First-principles data

Compound & Symmetry & Case & Method & Remark & Result & experimental value \\
\hline
Ni2GeO4 & Fd-3m & +3% uniaxial strain along [110] & r²SCAN & - & max. atomic spin moment ms 1.662 μB; strain energy 6.146 meV per atom; stress along the uniaxial loading direction (positive for tension) 6.851 GPa & unstrained Ni2GeO4 (spinel, Fd-3m): ordered moment 2.2 μB (for Ni, neutron diffraction) \\
AgCrP2S6 & No. 13 & - & LAK & not the ground state & max. atomic spin moment ms 3.018 μB & - \\
Ba2NbMoO6 & No. 225 & at p = 20 GPa & DFT-LDA & not the ground state & max. atomic spin moment ms 0.000 μB & - \\
Ba2MnB2O6 & No. 166 & - & HSE & not the ground state & max. atomic spin moment ms 4.589 μB & - \\
Fr2CuCl5 & No. 123 & +1.5% biaxial strain in (001), no Poisson relaxation & HSE & doubtful: the k-mesh, or the interpolation on it, may be too coarse & max. atomic spin moment ms 0.658 μB & - \\
NiTa2O6 & No. 65 & - & GGA-PBEsol & not the ground state & max. atomic spin moment ms 1.523 μB & NiTa2O6 (P42/mnm): ordered moment 1.93 μB (for Ni, at 2 K, by neutron diffraction, on a powder) \\
CrSn2O6 & No. 136 & - & r²SCAN & - & max. atomic spin moment ms 2.084 μB; median optical excitation energy 4.840 eV & - \\
B19 TiAu & No. 51 & under uniaxial strain of -1.5% in the [010] direction & PBEsol+SOC & doubtful: the result may owe much to the strain of another method's geometry & max. atomic spin moment ms 0.623 μB & TiAu (Pmma): ordered moment 0.15 μB (for Ti, at 2 K, by neutron diffraction, on a polycrystal) \\
Cs2RbFeF6 & I4/m & spins ferromagnetic & GGA-PBEsol & - & max. atomic spin moment ms 3.910 μB & - \\
MnTiF6 & No. 2 & -3% biaxial strain in (010), no Poisson relaxation & HSE & - & max. atomic spin moment ms 4.400 μB & - \\
Sr3Fe3Si2SbO14 & No. 150 & uud spin arrangement & LDA+U & - & max. atomic spin moment ms 3.683 μB; ΔE vs. the FM-start solution -27.77 meV per Fe atom & Sr3Fe3Si2SbO14 (P321): ordered moment 4.31 μB (for Fe, 1.8 K, neutron powder diffraction) \\
Mg6FeS6O2 & No. 139 & - & r²SCAN+rVV10 & - & max. atomic spin moment ms 2.074 μB & - \\
CrAl & Fd-3m & +1.5% biaxial strain in the (110) plane & rMS-RPBEl & - & max. atomic spin moment ms 2.773 μB; strain energy 4.456 meV per atom; mean in-plane stress σ∥ (positive = tensile) 3.351 GPa & - \\
gamma-MnS & - & at p = 4.5 GPa & HSE12s & not the ground state & max. atomic spin moment ms 4.541 μB & MnS (wurtzite, P63mc) at ambient pressure: ordered moment 5 μB (for Mn) \\
NbCoSe2 & No. 115 & +3.6% biaxial strain in (001), no Poisson relaxation & HSEsol & - & max. atomic spin moment ms 1.900 μB & - \\
VTe & Cmcm & +1.2% uniaxial strain along [100] & WC & - & max. atomic spin moment ms 1.829 μB & - \\